Q: What does PBE+D3(BJ) give for GaAl2BN4 (Ama2)?
A: The computed band gap is 3.0 eV.

Q: What does GW (G0W0 from PBE) give for SnSiC₂ (P3m1) (at the lattice parameters of PbSiC₂)?
A: The computed band gap is 1.6 eV.

Task: estimate the LAK result for TiTaW2 (P-3m1).
Answer: computed band gap 0.0 eV

Task: estimate the DFT-r2SCAN result for LiMgPdCd (F4̄3m).
Answer: computed band gap 0.0 eV

Task: estimate the DFT-r2SCAN result for TiSiC₂ (P3m1) ((0001) biaxial strain, ε = +3%).
Answer: computed band gap 1.0 eV

Task: estimate the DFT (LDA) result for InAlSb₂ (P3m1) ((0001) biaxial strain, ε = -0.5%).
Answer: computed band gap 0.3 eV

Q: What does DFT-PBEsol give for NbVS₅ (Pmn2₁)?
A: The computed band gap is 0.6 eV.

Task: estimate the DFT-PBE result for GaRu₃C (Pm3̄m).
Answer: computed band gap 0.0 eV

Q: What does DFT-r2SCAN give for Au₂PbPSb (Amm2) (uniaxial strain ε = +2.4% along [010])?
A: The computed band gap is 0.0 eV.

Q: What does HSE06@PBE give for PbSi₅N₈ (R3̄m) ((0001) biaxial strain, ε = +3%)?
A: The computed band gap is 2.0 eV.

Q: What does DFT (LDA) give for Hg₂SSe (P3m1) (uniaxial strain ε = +1% along [0001])?
A: The computed band gap is 0.0 eV.

Task: estimate the DFT-PBE result for RuNiAl₂ (P4/mmm) ((110) biaxial strain, ε = +2%).
Answer: computed band gap 0.0 eV

Q: What does DFT-PBE give for BaCaTa₂O₆ (I4̄2m) (at the lattice parameters of SrCaTa₂O₆)?
A: The computed band gap is 0.0 eV.

Q: What does DFT-PBEsol give for InS (I4/mcm) (+1.5% uniaxial strain along [001])?
A: The computed band gap is 0.3 eV.
Experiment gives unstrained InS (orthorhombic, Pnnm) a band gap of 1.9 eV.

Q: What does revPBE give for cubic PbTiO3 (Pm-3m)?
A: The computed band gap is 1.5 eV.

Q: What does PBE+rVV10L give for Mo₂N (I4₁/amd)?
A: The computed band gap is 0.0 eV.
When Mo2N (phase not stated) is measured, the band gap is 0 eV (a metal, no gap).

Task: estimate the DFT-PBEsol result for TaNbCN (R3̄m) (R3̄m-ordered, unlike-pair fraction 25%).
Answer: computed band gap 0.0 eV

Q: What does HSE06@PBE give for matlockite (PbFCl) (P4/nmm)?
A: The computed band gap is 4.4 eV.
As measured, it has a band gap of 5.2 eV (single crystal, reflection spectroscopy).

Task: estimate the DFT-PBEsol result for Hg₅SSe₄ (R3m) (uniaxial strain ε = -2% along [0001]).
Answer: computed band gap 0.0 eV

Q: What does DFT-r2SCAN give for Co3NiSi4 (R3) (+1.5% biaxial strain in the (0001) plane)?
A: The computed band gap is 0.0 eV.

Task: estimate the DFT-HSE06 result for HfZr₂WBr₁₂ (R3̄m) (remark: doubtful: the step to a band edge, which was taken from another method's bands, may not hold here).
Answer: computed band gap 0.0 eV

Task: estimate the DFT-HSE06 result for zinc-blende InAs (-3% (001) biaxial strain, out-of-plane dimension fixed).
Answer: computed band gap 0.8 eV
As measured, unstrained InAs (zincblende, F-43m) has a band gap of 0.35 eV (300 K).

Q: What does HSE06@PBE give for Be₃ZnO₄ (Pm)?
A: The computed band gap is 5.7 eV.

Q: What does HSE03 give for ScAlO₃ (R32)?
A: The computed band gap is 6.1 eV.